| formula | space group | system | method | remark | result | experimental value |
|---|---|---|---|---|---|---|
| lithium platinum antimonide (LiPtSb2) | #164 | - | r²SCAN | - | net magnetic moment 0.0 μB/atom | - |
| LiLa3Mg2Ag3As6 | #146 | - | r²SCAN | - | density 5.85 g/cm³; energy above competing phases 30 meV/atom; cohesive energy 3.83 eV/atom; states at Fermi level 0.29 per eV per atom | - |
| zinc selenide | #164 | - | r2SCAN+rVV10 | - | shear modulus 14 GPa; Young's modulus 36 GPa | ZnSe (F-43m): shear modulus 28.9 GPa (polycrystal, ultrasonic pulse-echo overlap); ZnSe (cubic, F-43m): Young's modulus 67.2 GPa |
| Ba2Ca3Si2N6 | #2 | - | r²SCAN | - | shear modulus 31 GPa; Young's modulus 81 GPa | - |
| Li19Ga8C48 | P-3m1 | - | r2SCAN+rVV10 | - | net magnetic moment 0.0 μB/atom | - |
| Mn2TiO6 | Pnnm | - | HSE06 | - | calculated least direct gap 2.34 eV | - |
| BiCu15CdZn8Ge7S32 | #1 | - | r2SCANh | - | density 4.52 g/cm³ | - |
| lithium nickel manganese oxide (LiNi2MnO4) | #65 | - | r2SCAN+U | - | volume 9 Å³/atom | - |
| cobalt zirconium germanide (Co2ZrGe) | #62 | - | r²SCAN | - | volume 14 Å³/atom | - |
| LiAg7Hg3Sn4TcTe8Se8 | P1 | (11-1) surface | r2SCAN+rVV10 | perhaps lowered by a distortion | surface energy 0.4 J/m2 | - |
| Ca4Cd2As2Se3 | P-3m1 | - | G0W0 with spin-orbit coupling | - | calculated band gap 2.2 eV | - |
| Cs2PbC14Bi6 | P1 | - | r2SCAN+rVV10 | - | shear modulus 30 GPa; Young's modulus 75 GPa | - |